First-principles data

Ge2Nb in I4/mmm, #139, +0.75% biaxial strain in the (001) plane by HISS => average DOS within approximately ±0.2 eV of the Fermi level 0.238 states/eV per atom, Fermi velocity averaged over the Fermi surface 9.025 10⁵ m/s, E_strain 2.112 meV atom⁻¹, average in-plane stress (tensile positive) 2.922 GPa
Rb2KCu3Bi2 in R-3m by r²SCAN => median ħω of optical transitions 3.067 eV
PtY2 in Pnma, #62 by vdW-DF2 => average DOS within approximately ±0.4 eV of the Fermi level 0.960 states/eV per atom
Cu2GeS2Te in Imm2, #44 by SG4 => formation energy -0.21 eV atom⁻¹
Ni5Si2Y2 in P4/mmm, #123 by r²SCAN => formation energy -0.57 eV atom⁻¹
FeNi2S4 in C2/m by GGA-PBEsol => volume 13.3 A^3/atom [experiment: FeNi2S4 (Fd-3m): volume = 15.14 Å³/atom (diffraction)]
La3Sb5Ti in P63/mcm, #193, -2% uniaxial strain along [11-20] by r²SCAN => volume 27.9 A^3/atom
Au2BiP in I-42d, #122 by r²SCAN => average DOS within approximately ±0.2 eV of the Fermi level 0.472 states/eV per atom
O9Pb3RuTiZr in Amm2, #38 by HSE => volume 13.1 A^3/atom
A15 PtV3, -2% uniaxial strain along [111] by LDA => average DOS within approximately ±0.2 eV of the Fermi level 1.446 states/eV per atom
Zr4Si4Te2SeS in Aem2 by MACE-MPA-0 (machine-learned potential) (remark: doubtful: it relaxed to a cell whose proportions differ from the given one's by over 8%) => transverse sound velocity vt of the polycrystalline aggregate 2.878 km s⁻¹, Debye characteristic temperature from elastic data 344.4 K
Ba2TiTaO6 in Fm-3m by HSE => average DOS within approximately ±0.2 eV of the Fermi level 0.169 states/eV per atom
Mo3S6Se2W in Imm2, #44, at 2 GPa by r2SCAN+D3(BJ) => longest Se bond length in the first coordination shell 2.516 Å, relative volume change -3.641 %
CH3N3O2S in P-1, #2, at 0.5 GPa by HSE06+D3(BJ) => theoretical E_gap 5.73 eV
Cr10MnW in P-1, #2 by GGA-PBEsol (remark: without LO-TO splitting) => highest-frequency Γ mode without LO–TO splitting 350 1/cm
Pb2Po2S3Sb2 in P-3m1, #164 by HSE => theoretical E_gap 0.33 eV